Computed values

Calculations on a neutral silicon vacancy (V_Si) (next to 5 Si, 3 Ta and 2 W) in monoclinic WTaSi4 [C2/m] (pure-element reservoirs, 36-atom supercell) with r²SCAN+SOC (remark: doubtful: it includes the strain energy of another functional's geometry) yield an energy of formation of 2.84 eV.

Calculations on tin substituting for bismuth (Sn_Bi) (site 2 of 3) in a sheet of In2SbBi (sublattice concentration 1/6) with GGA-PBEsol yield a lattice constant a of 4.766 Å, a thickness between the outermost atoms of 13.41 Å, a ⟨d_NN⟩ (dopant site, 4-fold coordination) of 3.130 Å and a relative variation of the area per atom of -0.194 %.

With GGA-PBEsol, we obtain for the (100) facet of orthorhombic NaNO2 [Imm2] (8.9 Å thick) an electron affinity χ of 3.17 eV.

Calculations on a 2D slab of Hf3Se5S with HSE06 hybrid DFT yield a calculated E_g of 1.28 eV.

Calculations on Zr substituting for V in K2MnV2O7 [P-421m] (1 in 4) with DFT-LDA yield a calculated highest occupied to lowest unoccupied eigenvalue gap of 0.090 eV.

With RPBE+D3, we obtain for the (11-20) facet of CuPt-ordered GaAlAs2 [R3m] (4.0 Å thick) an IP of 5.20 eV.

With GGA-PBEsol, we obtain for the (010) facet of orthorhombic Al3CuCoRu [Amm2] (4.1 Å thick) a density of states within about 0.2 eV of the Fermi energy of 0.832 states/eV per atom and a spin polarization around the Fermi energy of -7.36 %.

Calculations on rhombohedral Sn8KRbP6O24 [R3] with GGA-PBEsol (remark: doubtful: the result may have an error that comes from the set-up or the analysis) yield an electron effective mass m* of 3.66 m_0.

Calculations on tellurium substituting for arsenic (Te_As) (site 3 of 5) in rhombohedral Al3In2As5 [R3m] (6.67% Te doping) with r2SCAN meta-GGA yield a calculated largest gap near E_F of 1.120 eV and a calculated highest occupied to lowest unoccupied eigenvalue gap of 0.000 eV.

Calculations on a neutral Ga vacancy in GaAl3N4 [C222] (under -2.4% of biaxial strain in the (110) plane ({100} on the underlying cubic axes), 32-atom cell) with GGA-PBEsol yield a mean radial displacement of the defect's first coordination shell (positive outward) of 0.130 Å and a largest atomic shift in the host crystal of 0.131 Å.

Calculations on neutral interstitial copper (Cu_i) in trigonal Sn2GeSi9 [P31m] (pure-element reservoirs, 36-atom supercell) with r2SCAN meta-GGA yield an energy of formation of 1.46 eV.

With GGA-PBE, we obtain for rock-salt PbSe [Fm-3m] a volume of 30.1 Å³ per atom. In experiments on it, the volume is 28.45 Å³/atom (120 K, diffraction).

With HSE06@PBE, we obtain for the (11-20) facet of rhombohedral PbCdSSe [R3m] (4.1 Å thick) a calculated E_g of 2.58 eV.

With r²SCAN+rVV10, we obtain for a neutral selenium vacancy (V_Se) (site 1 of 4) in trigonal MoWS2Se2 [P3m1] (pure-element reservoirs, 36-atom supercell) an energy of formation of 2.92 eV.

Calculations on NbNO [I41md] with HSE06@PBE yield a calculated E_g of 2.47 eV. In experiments on NbNO (P21/c), the band gap is 2.1 eV (film).

With GGA-PBEsol, we obtain for the (11-20) surface of Pb3SSe2 [P-3m1] (8.7 Å film) a calculated E_g^dir of 1.265 eV.

Calculations on the (11-20) surface of ZnSiN2 [R3m] (4.6 Å film) with GGA-PBE yield an electron affinity χ of 4.53 eV.

Calculations on trigonal SnGe5Si2 [P3m1] with vdW-DF-cx yield a density of states within about 0.4 eV of the Fermi energy of 0.076 states/eV per atom.

Calculations on the (001) facet of tetragonal NiFe2O3 [I4/mmm] (19.5 Å thick) with GGA-PBE (remark: doubtful) yield a surface energy of -0.08 J/m².

Calculations on the (100) facet of B27 TiSi (9.8 Å thick) with r2SCAN meta-GGA yield a density of states within about 0.2 eV of the Fermi energy of 0.493 states/eV per atom.

With r²SCAN+SOC, we obtain for As substituting for S in wurtzite ZnS [P63mc] (1 in 18) (remark: doubtful: it includes the strain energy of another functional's geometry) a substitutional energy of 2.89 eV.

Calculations on the (110) facet of cubic PdSe2 [Pa-3] (4.5 Å thick) with r2SCAN meta-GGA yield an electron affinity χ of 5.14 eV. Measurements on PdSe2 (Pbca) find an electron affinity of 4.35 eV (nanostructure, 10.5 nm thick nanosheet).

Calculations on the (001) surface of beta-GaAlO3 [C2/m] (5.6 Å film) with PBE+D4 yield a calculated E_g of 1.68 eV. In the lab, GaAlO3 (alloy, R-3c) shows a band gap of 6.45 eV (film, XPS energy-loss onset).

With PBE+D3(BJ), we obtain for monoclinic SnSi4C3Ge2 [Cm] a density of states within about 0.4 eV of the Fermi energy of 0.168 states/eV per atom.

With GGA-PBE, we obtain for the (001) facet of orthorhombic IrSi (12.6 Å thick) a density of states within about 0.2 eV of the Fermi energy of 0.439 states/eV per atom.

With r2SCAN meta-GGA, we obtain for tetragonal Mn3O4 [I41/amd] (remark: not the ground state) a maximum site-projected spin moment of 4.427 μB. In experiments on Mn3O4 (I41/amd), the ordered moment is 3.64 μB (hausmannite, for Mn, 4.7 K, octahedral B site).

Calculations on the (110) facet of tetragonal TaO2 [I41/amd] (7.1 Å thick) with r2SCAN meta-GGA yield a surface energy of 2.05 J/m².

Calculations on trigonal In6As2PSb3 [P31m] with RPBE+D3 yield a volume of 32.1 Å³ per atom.

Calculations on monoclinic Co2AsSb [Cm] with SevenNet-0 (machine-learned potential) yield a lowest optical phonon frequency at Γ (imaginary shown as negative) of 35.54 cm⁻¹.

With GGA-PBEsol, we obtain for a neutral zinc vacancy (V_Zn) (next to 4 S) in rhombohedral ZnHgSSe [R3m] (supercell of 48 atoms) a mean radial displacement of the defect's first coordination shell (positive outward) of 0.029 Å and a largest atomic shift in the host crystal of 0.295 Å.

With DFT-LDA, we obtain for a neutral nitrogen interstitial (N_i) in hexagonal CrMo2N3 [P-6m2] (supercell of 24 atoms) a density of states within about 0.4 eV of the Fermi energy of 0.550 states/eV per atom, a total spin moment per cell of 0.000 μB and a maximum site-projected spin moment of 0.000 μB.

Calculations on the (001) surface of CoCu2 [I4/mmm] (5.6 Å film) with GGA-PBE yield a surface energy of 1.49 J/m².